Computed values

Within r²SCAN, Ti4Ta4CrMo in P-1 is found to have a volume of 16.7 Å³ per atom.
Within PBEsol, Mg4YSc3Ir2 in Amm2 (-1.5% biaxial strain in the (010) plane) is found to have a volume of 20.8 Å³ per atom.
ScAlN2 in Pmmn was studied in SevenNet-l3i5 (machine-learned potential), where its volume equals 10.0 Å³ per atom.
Within HSE06, LaAgOS in Cmme is found to have a volume of 19.8 Å³ per atom. Experiment gives LaAgOS (P4/nmm) a volume of 18.74 Å³/atom (diffraction).
Ti6C in Cmmm was studied in HSE12, where its volume equals 15.4 Å³ per atom.
Ti6O in P-31m (+2% biaxial strain in the (11-20) plane) was studied in r²SCAN, where its volume equals 15.6 Å³ per atom. In the lab, unstrained Ti6O (P-31m) shows a volume of 15.43 Å³/atom (diffraction).
Within r²SCAN+SOC, Rb2Cd2SnTe4 in C2/m is found to have a volume of 36.9 Å³ per atom.
Within r²SCAN, SrCo2Al3 in P6/mmm is found to have a volume of 16.8 Å³ per atom.